First-principles data

Crystal, Space group, System, Functional, Remark, Result, experiment
Al3NSb2, I-4m2, in the Al3NAs2 lattice, DFT-HSE06, -, calculated band gap 0.00 eV, -
AlCu, Pm-3m, -, DFT-r2SCAN, doubtful: it includes the strain energy of another functional's geometry, formation energy -0.16 eV/atom, "AlCu (η2, C2/m): formation enthalpy = -39.9 kJ/mol"
Ag2LiAs, Fm-3m, -, DFT-PBEsol, -, calculated band gap 0.00 eV, -
B2 W0.5Mo0.5, -, -, PET-MAD-S 1.6 (machine-learned potential), without LO-TO splitting, highest zone-center phonon 178 cm-1, -
Bi2SeTe2, -, nanosheet, DFT-PBE, -, electron affinity 4.61 eV, -
rhombohedral LaOF, R-3m, -, HSE06@PBE, -, calculated smallest direct gap 6.490 eV, -
FeMn3La4Si4, Pmm2, +3% biaxial strain parallel to (001), PW91, -, density of states within about 0.4 eV of the Fermi level 1.036 states/eV per atom; spin polarisation near the Fermi level -33.98 %; largest spin moment on one atom 1.719 μB, -
Sn4Ge7Si, P3m1, -, PET-OMAD-S (machine-learned potential), -, lowest optical phonon at the zone centre (negative if imaginary) 26.06 cm⁻¹, -
HfZr2GeO8, Cm, -, vdW-DF2, -, formation energy -3.16 eV/atom, -
HfCo2Si, P4/mmm, "+1% uniaxial strain along [110], other dimensions held", DFT-PBEsol, -, mean distance to the nearest neighbour 2.459 Å; shortest distance from Hf to its first shell of neighbours 2.744 Å; longest distance from Hf to its first shell of neighbours 2.790 Å, -
AlNi, C2/m, -1% biaxial strain parallel to (010), DFT-r2SCAN, -, volume 12.1 Å³/atom, unstrained AlNi (Pm-3m): volume = 11.96 Å³/atom (diffraction)
ZrOS, P213, +0.75% biaxial strain in the (001) plane, DFT-PBEsol, -, calculated smallest direct gap 2.957 eV, -
ordered In0.75Ga0.25N, Amm2, -, PET-OMat-S (machine-learned potential), -, volume 15.0 Å³/atom, -
Fe3SO6, R3, at 15 GPa, DFT-r2SCAN, -, volume 10.0 Å³/atom, -
NbTaZrN3, Imm2, +2.4% biaxial strain parallel to (001), DFT-r2SCAN, -, "density of states within about 0.2 eV of the Fermi level 0.404 states/eV per atom; mean in-plane stress, positive in tension 10.71 GPa", -
ordered Hf0.5Zr0.5O2, Pban, -, SevenNet-0 (machine-learned potential), -, formation energy -3.44 eV/atom, -
NiCo2RuSi8, Cmmm, "biaxially strained by +2% in the (001) plane, cell otherwise fixed", DFT (LDA), -, density of states within about 0.4 eV of the Fermi level 0.370 states/eV per atom, -
CuNiCo, I4mm, +1% biaxial strain parallel to (100), PET-OMat-S (machine-learned potential), -, "energy relative to the unstrained cell 2.245 meV/atom; mean in-plane stress, positive in tension 3.202 GPa", -
2H-CuInO2, P63/mmc, -, DFT-PBEsol, without LO-TO splitting, highest zone-center phonon 710 cm-1, "CuInO2 (3-layer polytype, R-3m): highest zone-centre phonon = 678 cm⁻¹ (powder, Raman)"
Ni3Fe3O8, Imm2, uniaxial strain ∥ [001]: -0.8%, DFT-PBEsol, doubtful, calculated band gap 0.00 eV, -
Pt2SSe3, Pm, -, DFT (LDA), doubtful, density of states within about 0.4 eV of the Fermi level 0.234 states/eV per atom, -
Ti6Co3Al7, Pmm2, +2.4% shear strain between [100] and [010], PET-OMat-S (machine-learned potential), -, energy relative to the unstrained cell 2.687 meV/atom; shear stress 2.442 GPa, -
ZrNCl, -, "nanosheet, uniaxial strain εyy = -0.75%, y in-plane and ⊥ shortest lattice vector", DFT-PBEsol, -, electron affinity 4.74 eV, -
Zr2CN, Pnma, -, DFT-r2SCAN, -, density 6.875 g/cm³; mean distance to the nearest neighbour 2.322 Å; lattice constant a 11.20 Å; lattice constant b 3.232 Å; lattice constant c 5.565 Å, -